With WC, we obtain for BiO2 (space group P42/mnm) (started as rutile) a computed VBM–CBM gap of 0.00 eV. Experimentally, BiO2 (C2/c) has an optical gap of 2.0 eV (at an unstated temperature).

Calculations on PbSiP$_2$ (space group P3m1, no. 156) (P = 2 GPa) with DFT-HSE06 (remark: doubtful: the step to a band edge, which was taken from another method's bands, may not hold here) yield a computed VBM–CBM gap of 0.51 eV.

With DFT-PBEsol, we obtain for MoAg (space group Cmmm, no. 65) (+0.75% shear, axes [010] and [100]) a computed VBM–CBM gap of 0.00 eV.

With DFT-PBE, we obtain for ScGaO$_3$ (space group P6$_3$/mmc, no. 194) (remark: doubtful) a computed VBM–CBM gap of 2.67 eV.

Calculations on Ba$_2$Zn$_3$As$_2$O$_2$ (space group I4/mmm, no. 139) with DFT-PBEsol yield a computed VBM–CBM gap of 0.22 eV.

With HSE06@PBE, we obtain for a sheet of PbO (+1.5% biaxial strain in its plane) a computed VBM–CBM gap of 3.53 eV.

Calculations on Ca$_2$PCl (space group P3m1, no. 156) with WC yield a computed VBM–CBM gap of 1.87 eV.

Calculations on ordered Ge$_{0.25}$Si$_{0.75}$ (space group P3m1, no. 156) with rSCAN yield a computed VBM–CBM gap of 0.59 eV.

Calculations on Ba$_2$ZrSnO$_6$ (space group P4/mmm, no. 123) with HSE06@PBE yield a computed VBM–CBM gap of 5.57 eV. Experimentally, BaZr0.5Sn0.5O3 (alloy, Pm-3m) has a band gap of 4.2 eV (UV-vis diffuse reflectance at room temperature).

Calculations on ordered Ba$_{0.5}$Ca$_{0.5}$WO$_4$ (space group I$\bar{4}$, no. 82) ((001)-plane biaxial strain: -1.5%) with HSE06@PBE yield a computed VBM–CBM gap of 6.10 eV.

With DFT (LDA), we obtain for an isolated sheet of ordered SnTe$_{0.5}$S$_{0.5}$Se (in-plane strain: -0.75%, biaxial) a computed VBM–CBM gap of 0.00 eV.

With GLLB-SC, we obtain for Se (space group P3$_2$21, no. 154) a computed VBM–CBM gap of 2.02 eV. In the lab, Se (hexagonal, P3121) shows a band gap of 1.75 eV (approximate value, optical).